Crystal & Symmetry & Case & Functional & Remark & Result & observed \\
\hline
bcc Ta & - & (111)-plane biaxial strain: -1.5% & DFT (r2SCAN) & - & electronic DOS in a window of about ±0.2 eV centered on the Fermi energy 1.284 states/eV per atom; Fermi velocity averaged over the Fermi surface 6.115 10⁵ m/s; isotropically averaged Drude plasma energy 8.969 eV; Drude ħω_p (ab-plane component) 8.966 eV; bare c-axis plasma frequency ω$_{p}$,c 8.974 eV; ρ$_{0λ}$ averaged over transport directions 4.269 10⁻¹⁶ Ω m² & unstrained Ta (Im-3m): plasma energy = 7.2 eV (295 K, Drude fit), plasma energy = 6.2 eV \\
GaB3N3As & P3m1 & - & LDA+SOC & - & electronic DOS in a window of about ±0.2 eV centered on the Fermi energy 0.077 states/eV per atom & - \\
trigonal In$_{2}$Sb$_{2}$Yb & P-3m1 & - & LDA (VWN) & - & electronic DOS in a window of about ±0.2 eV centered on the Fermi energy 0.996 states/eV per atom & - \\
orthorhombic PdY & Cmcm & -1.2% axial strain in the [010] direction & hybrid DFT (HSE06) & - & electronic DOS in a window of about ±0.2 eV centered on the Fermi energy 0.539 states/eV per atom; Fermi velocity averaged over the Fermi surface 5.587 10⁵ m/s; strain-induced change in total energy 0.781 meV atom⁻¹; uniaxial tensile stress (negative in compression) -0.938 GPa & - \\
orthorhombic Cu$_{2}$S$_{3}$Sn & Imm2 & - & LDA+U & - & electronic DOS in a window of about ±0.2 eV centered on the Fermi energy 0.037 states/eV per atom & - \\
trigonal NNbTi & P31m & lattice fixed to that of NbVN & r2SCAN+rVV10 & - & electronic DOS in a window of about ±0.2 eV centered on the Fermi energy 0.372 states/eV per atom & - \\
MoPd5 & P-62m & - & DFT (PBEsol) & - & electronic DOS in a window of about ±0.2 eV centered on the Fermi energy 0.983 states/eV per atom; VRH shear modulus G 65.36 GPa; E$_{Hill}$ 179.1 GPa; stiffness matrix element C11 341.2 GPa; stiffness matrix element C12 184.6 GPa; stiffness matrix element C13 155.2 GPa & - \\
cubic InIr$_{2}$Mg & Fm-3m & - & PBEsol+SOC & - & electronic DOS in a window of about ±0.2 eV centered on the Fermi energy 0.367 states/eV per atom; Fermi velocity averaged over the Fermi surface 6.960 10⁵ m/s & - \\
cubic InPd$_{7}$ & Fm-3m & - & DFT (PBEsol) & doubtful & electronic DOS in a window of about ±0.2 eV centered on the Fermi energy 1.364 states/eV per atom & - \\
trigonal C$_{2}$Ga$_{2}$V$_{3}$W & P3m1 & - & DFT (r2SCAN) & - & electronic DOS in a window of about ±0.2 eV centered on the Fermi energy 0.540 states/eV per atom & - \\
tetragonal AlCdIr$_{2}$ & P4/mmm & - & BLYP & - & electronic DOS in a window of about ±0.2 eV centered on the Fermi energy 0.452 states/eV per atom; Fermi velocity averaged over the Fermi surface 5.930 10⁵ m/s & - \\
Pt3SeS3Te2 & P3m1 & -2.4% biaxial strain in the (0001) plane & rVV10 & - & electronic DOS in a window of about ±0.2 eV centered on the Fermi energy 0.338 states/eV per atom; strain-induced change in total energy 11.65 meV atom⁻¹; ⟨σ$_{∥}$⟩ (tension positive) -3.569 GPa & - \\